Simulation summary

DFT-r2SCAN predicts that MgZnS2 in Pmn21, #31 (calculated at 300 K) has a median free path (heat carriers) of 130 nm, a median speed (heat carriers) of 2.7 km/s and a median lifetime (heat carriers) of 44 ps.
DFT-r2SCAN gives Ca4SeS3 in P2/c, #13 (calculated at 300 K) a lattice thermal conductivity of 9.0 W/(m K), an isotopically pure lattice thermal conductivity of 9.3 W/(m K), a lattice thermal conductivity in 100 nm grains of 5.3 W/(m K), a lattice thermal diffusivity of 5.6 mm²/s, an isochoric heat capacity of 1.62 MJ/(m³ K) and a heat capacity weighted anharmonic linewidth percent of frequency of 0.76.
DFT-r2SCAN predicts that AgPtAsO6 in P-31c has a states at Fermi level with spin-orbit coupling of 0.31 per eV per atom.
HSE06 + SOC predicts that valence-band holes in BaLaAgO3 in P21/m, #11 has a Seebeck coefficient at 600 K (doping 1e+18 per cm³) of 807 μV/K, a Seebeck coefficient at 600 K (doping 1e+19 per cm³) of 609 μV/K, a Seebeck coefficient at 600 K (doping 1e+20 per cm³) of 410 μV/K and a Seebeck coefficient at 600 K (doping 1e+21 per cm³) of 209 μV/K.
r2SCAN and r2SCAN+rVV10 gives C2H5N3NaO4PS in P-1, #2 a highest polar longitudinal frequency of 3594 cm-1.
HSE06 + SOC predicts that Rb2LiAlBi2 in Ibam, #72 has a undoped Seebeck coefficient (300 K) of -502 μV/K, a undoped Seebeck coefficient (600 K) of -208 μV/K and a undoped Seebeck coefficient (900 K) of -68 μV/K.
HSE06 + SOC predicts that valence-band holes in Ta2NbO7F in Cmmm, #65 has a Seebeck coefficient at 300 K (doping 1e+18 per cm³) of 666 μV/K, a Seebeck coefficient at 300 K (doping 1e+19 per cm³) of 468 μV/K, a Seebeck coefficient at 300 K (doping 1e+20 per cm³) of 278 μV/K and a Seebeck coefficient at 300 K (doping 1e+21 per cm³) of 107 μV/K.
HSE06 + SOC gives conduction-band electrons in Mg2Cd3TeS4 in I-4m2, #119 a Seebeck coefficient at 600 K (doping 1e+18 per cm³) of -376 μV/K, a Seebeck coefficient at 600 K (doping 1e+19 per cm³) of -189 μV/K and a Seebeck coefficient at 600 K (doping 1e+20 per cm³) of -61 μV/K.
DFT-r2SCAN predicts that FeWN2 in P63/mmc has a nearest neighbours (W–N) of 2.11 Å and a nearest neighbours (Fe–N) of 2.20 Å.
r2SCAN+rVV10 gives Ba3Ag2S4 in C2/m (at 300 K) a lattice thermal conductivity within one 100 nm grain (a) of 0.74 W/(m K), a lattice thermal conductivity within one 100 nm grain (b) of 0.96 W/(m K) and a lattice thermal conductivity within one 100 nm grain (c) of 0.83 W/(m K).
HSE06 + SOC gives holes in Na2Ca(SO4)2 in C2/c (remark: The holes are so heavy that they may hop rather than move in bands, which the calculation assumes) a Seebeck coefficient at 300 K (doping 1e+18 per cm³) of 756 μV/K, a Seebeck coefficient at 300 K (doping 1e+19 per cm³) of 558 μV/K, a Seebeck coefficient at 300 K (doping 1e+20 per cm³) of 360 μV/K and a Seebeck coefficient at 300 K (doping 1e+21 per cm³) of 163 μV/K.
DFT-r2SCAN predicts that Cu2CoSnSe4 in I-42m (at 300 K) has a lattice thermal conductivity (a) of 7.8 W/(m K), a lattice thermal conductivity (b) of 7.8 W/(m K) and a lattice thermal conductivity (c) of 6.8 W/(m K). In the lab, it shows a thermal conductivity of 1.6 W/(m K) (polycrystal, 97% dense, 298 K, laser flash with Dulong-Petit heat capacity).
r2SCAN + SOC gives valence-band holes in Ba3TiO5 in I4/mcm, #140 a highest power factor over relaxation time (300 K) of 41 ×10¹⁰ W/(m K² s), a highest power factor over relaxation time (600 K) of 71 ×10¹⁰ W/(m K² s) and a highest power factor over relaxation time (900 K) of 84 ×10¹⁰ W/(m K² s).
DFT-HSE06 gives conduction-band electrons in TmCuSn in P63/mmc, #194 a Seebeck coefficient at 600 K (doping 1e+18 per cm³) of -4 μV/K, a Seebeck coefficient at 600 K (doping 1e+19 per cm³) of -4 μV/K, a Seebeck coefficient at 600 K (doping 1e+20 per cm³) of -4 μV/K and a Seebeck coefficient at 600 K (doping 1e+21 per cm³) of -4 μV/K.
r2SCAN + SOC predicts that conduction-band electrons in TeSe3O9 in Cc, #9 has a highest power factor over relaxation time (300 K) of 5.3 ×10¹⁰ W/(m K² s), a highest power factor over relaxation time (600 K) of 6.7 ×10¹⁰ W/(m K² s) and a highest power factor over relaxation time (900 K) of 6.1 ×10¹⁰ W/(m K² s).
DFT-r2SCAN gives CaMgVO4F in C2/c an electronic permittivity of 3.17, an ionic permittivity of 8.52, a refractive index of 1.78, a birefringence of 0.056, a reflectance below the gap of 0.079 and an electronic polarisability of 9.89 Å³ per formula unit.